Crystal, Space group, System, Method, Remark, Result, expt.
Ti5VSb2, No. 115, -, PBEsol, -, heat of formation -0.38 eV per atom, -
Th2C2Br, C2/m, no spin, r2SCAN+rVV10, -, heat of formation -0.91 eV per atom, -
Li2AuSn, No. 216, -, r²SCAN, -, rigidity modulus 28 GPa; Young's modulus (Y) 73 GPa, -
La2CoIrO6, No. 14, -, r2SCAN+U, -, mass density 8.25 g/cm^3; energy above the convex hull of competing phases -10 meV per atom, -
LaBi3O4Te2, No. 2, -, r2SCAN+D4, -, mass density 8.74 g/cm^3, -
CsTaS3, No. 194, -, HSEsol, -, volume 27.1 Å³/atom, -
BaMnCuP2, No. 129, -, r²SCAN, -, heat of formation -0.84 eV per atom, -
Mg2MnC2, No. 164, -, r2SCAN+rVV10, -, heat of formation 0.34 eV per atom, -
cubic perovskite AgZnF3, -, -, DD-r2SCANH with spin-orbit coupling, -, "DD-r²SCANH direct–fundamental gap difference Eg,dir − Eg 0.54 eV", -
KCuO, No. 139, -, PBE, -, volume 20.5 Å³/atom, volume 19.82 Å³/atom (diffraction)
U2Co2In, P4/mbm, -, r²SCAN, -, volume 18.8 Å³/atom, -
LiCuS, No. 129, -, r2SCAN+rVV10, -, mass density 4.00 g/cm^3; energy above the convex hull of competing phases 60 meV per atom; cohesive energy per atom 3.75 eV per atom, -
MnScSb2O6, No. 2, -, r2SCAN+rVV10, -, net magnetization 0.00 μB/atom, -
SmZn3As3, No. 194, -, r²SCAN, 4f levels left out, calculated min. direct gap 0.84 eV, -
RuVO5, No. 85, -, r2SCAN+U, -, mass density 4.70 g/cm^3; energy above the convex hull of competing phases 45 meV per atom, -
Li7Mn4N8, No. 156, -, r²SCAN, the magnetic order is undecided, net magnetization 0.58 μB/atom, -
antifluorite sodium telluride, -, -, r2SCAN+rVV10, -, mass density 3.05 g/cm^3; energy above the convex hull of competing phases -200 meV per atom; cohesive energy per atom 2.70 eV per atom, "density 2.9 g/cm³, cohesive energy 2.52 eV per atom (heats of formation)"
Li2BaSiSe4, No. 121, -, HSE06, -, calculated min. direct gap 2.81 eV, band gap 2.47 eV (tetragonal)
Na13Ni7O20, No. 2, -, r2SCAN+U, the magnetic order is undecided, maximum local magnetic moment 1.10 Bohr magnetons; saturation magnetic polarisation Js 0.03 T; FM stabilisation energy against the most favourable competing order 0.0 meV per magnetic atom, -
Ba2AuBi, No. 225, -, r2SCAN+rVV10, -, volume 35.5 Å³/atom, -
cesium dicyanamide (CsC2N3), No. 146, no spin, r²SCAN, -, mass density 3.52 g/cm^3; cohesive energy per atom 5.25 eV per atom, -
BaRu2O6, No. 162, -, r²SCAN, -, mass density 5.38 g/cm^3; energy above the convex hull of competing phases -37 meV per atom; cohesive energy per atom 5.19 eV per atom, -
Si2B2O7, No. 5, -, AFQMC on cohesion (against r2SCAN), -, cohesive energy correction ΔE_coh from AFQMC -0.04 eV per atom, -
K2FeSiO4, No. 7, -, r2SCAN+U, -, heat of formation -2.33 eV per atom, -